* rhombohedral Ba3Lu4O9 [R32], [11-20]–[1-100] shear strain: +3.6%: WC calculated energy gap 3.08 eV; vs experiment: unstrained Ba3Lu4O9 (R3): band gap 5.64 eV (powder, diffuse reflectance)
* tellurobismuthite (bismuth(III) telluride), +3% [11-20] uniaxial strain: r2SCAN+rVV10 calculated energy gap 0.50 eV; vs experiment: unstrained Bi2Te3 (R-3m): band gap 0.13 eV (298 K)
* monoclinic diantimony pentasulfide (Sb2S5) [C2/c]: hybrid DFT (HSE06) calculated energy gap 0.93 eV
* tetragonal LaHg3Al [I4mm], (001) biaxial strain, ε = -0.5%: hybrid DFT (HSE06) calculated energy gap 0.00 eV
* Sc5AlN6 [Cmmm]: DFT (LDA) (remark: doubtful: the gap is so narrow that the bands may be crossed or inverted) calculated energy gap 0.03 eV
* tetragonal SnSi5 [I-4m2]: QSGW calculated energy gap 0.91 eV
* tetragonal Pb3HfTi2O9 [P4mm]: DFT (PBEsol) calculated energy gap 1.62 eV
* cubic CaMgGe [F-43m]: HSEsol calculated energy gap 1.06 eV
* rhombohedral In4C3 [R-3m]: hybrid DFT (HSE06) calculated energy gap 0.00 eV
* YCuNiP2 [I-4m2], on the lattice of CaCuNiP2: hybrid DFT (HSE06) calculated energy gap 0.00 eV
* orthorhombic copper(I) dicyanamide (CuC2N3) [Cmcm], (010) biaxial strain, ε_∥ = +2%, ε_⊥ = 0: HISS calculated energy gap 4.42 eV
* monoclinic GaAlInBP4 [Pm]: MS0 calculated energy gap 1.09 eV
* triclinic Sr2Ga2Si2PN5 [P1], in the Sr2Al2Si2PN5 lattice: HLE17 calculated energy gap 2.99 eV
* orthorhombic Sr3PdAs4 [Immm], (001) biaxial strain, ε = +2.4%: rev-vdW-DF2 calculated energy gap 0.00 eV
* tetragonal Na2CdPbO4 [I-42m]: AM05 calculated energy gap 0.96 eV
* monoclinic Tl2ZrCl4IBr [Cm], (001) biaxial strain, ε = +1.5%: DFT (r2SCAN) calculated energy gap 2.86 eV
* Cd7Sn [Fm-3m]: r2SCAN+SOC calculated energy gap 0.00 eV
* tetragonal BaCa4Cd [P4/mmm], (001) biaxial strain, ε_∥ = +3%, ε_⊥ = 0: HSEsol calculated energy gap 0.00 eV
* rhombohedral Ga2NAs [R3m]: AM05 calculated energy gap 0.00 eV
* ScMnCuPt [F-43m]: hybrid DFT (HSE06) calculated energy gap 0.00 eV
* A15 Cr3Ge, (001) biaxial strain, ε_∥ = -3%, ε_⊥ = 0: DFT (r2SCAN) calculated energy gap 0.00 eV; vs experiment: unstrained Cr3Ge (A15, Pm-3n): band gap 0 eV (a metal, no gap)
* tetragonal CsNaMg2P2 [P4mm]: hybrid DFT (HSE06) calculated energy gap 1.79 eV
* monoclinic MgPb3Sn2S6 [C2/m], P = 4 GPa: PBE0 (remark: doubtful: differences from other cells or methods may come from unequal k-meshes, smearings or other settings) calculated energy gap 0.85 eV
* tetragonal Ba2TaSnO6 [P4/mmm], +0.75% [110] uniaxial strain: DFT (PBEsol) calculated energy gap 0.00 eV
* tetragonal Hf2PdIn [P4/mmm], in the Hf2CuIn lattice: WC calculated energy gap 0.00 eV
* trigonal AlB2N3 [P3m1], P = 4.5 GPa: hybrid DFT (HSE06) calculated energy gap 4.47 eV
* rhombohedral Mo2SSe2Te [R3m], (0001) biaxial strain, ε = +2.4%: HSE06+D3(BJ) calculated energy gap 0.36 eV
* Nb4ZnSiC2 [P-6m2]: hybrid DFT (HSE06) calculated energy gap 0.00 eV
* NaMgBN2 [I-4m2], -2.25% uniaxial strain along [001], other dimensions held: DFT (LDA) calculated energy gap 1.75 eV
* trigonal Al2GaN2As [P3m1]: SCAN calculated energy gap 0.00 eV
* tetragonal Mo5W [P4/mmm]: hybrid DFT (HSE06) calculated energy gap 0.00 eV
* Ti3S3Se2Te [R3]: HSE06+D3(BJ) calculated energy gap 0.00 eV